Calculated properties

compound	space group	system	experimental value	functional	remark	result
SnSiO4	Pmmm, no. 47	at 10 GPa	-	PBE+D3(BJ)	-	hole conductivity effective mass (directional harmonic mean) 1.670 m_0
CdZnO2 (cadmium zinc oxide)	P4/mmm, no. 123	-	-	r2SCAN+rVV10	-	crystallographic density D_x 7.297 g/cm³; avg. NN distance r_NN 2.103 Å; lattice constant a 3.942 Å; unit cell dimension c 3.073 Å; average of the 4 shortest interatomic distances from the Zn site 1.971 Å
tetrataenite (NiFe)	-	biaxially strained by -1.5% in the (100) plane	-	DFT-PBEsol	without LO-TO splitting	highest Γ-point phonon frequency 316 cm⁻¹
Ca2N (dicalcium nitride)	R-3m, no. 166	-	volume 24.02 Å³/atom (298 K, diffraction)	r2SCAN+rVV10	-	volume 23.8 Å3/atom
MgCdZnO3 (magnesium cadmium zinc oxide)	P3m1, no. 156	-	-	revPBE	-	ΔH_f -1.69 eV atom⁻¹
AlB2-type ThAl2	-	+2.4% strain applied along the [0001] axis	-	DFT-PBEsol	-	lowest optical-branch frequency at the BZ center (negative for an imaginary mode) 137.2 cm⁻¹
Si3Ge3N8	Pm	-	-	DFT-PBEsol	-	lattice constant a 7.844 Å; lattice constant b 3.006 Å; unit cell dimension c 7.872 Å; crystallographic density D_x 4.264 g/cm³; avg. NN distance r_NN 1.769 Å; β (conventional cell) 119.6 degrees
CoO	Cmc21	-	CoO (Fm-3m): volume 9.68 Å³/atom (diffraction)	rigid-ion Morse (force field)	doubtful: it relaxed to a cell whose proportions differ from the given one's by over 8%	volume 12.0 Å3/atom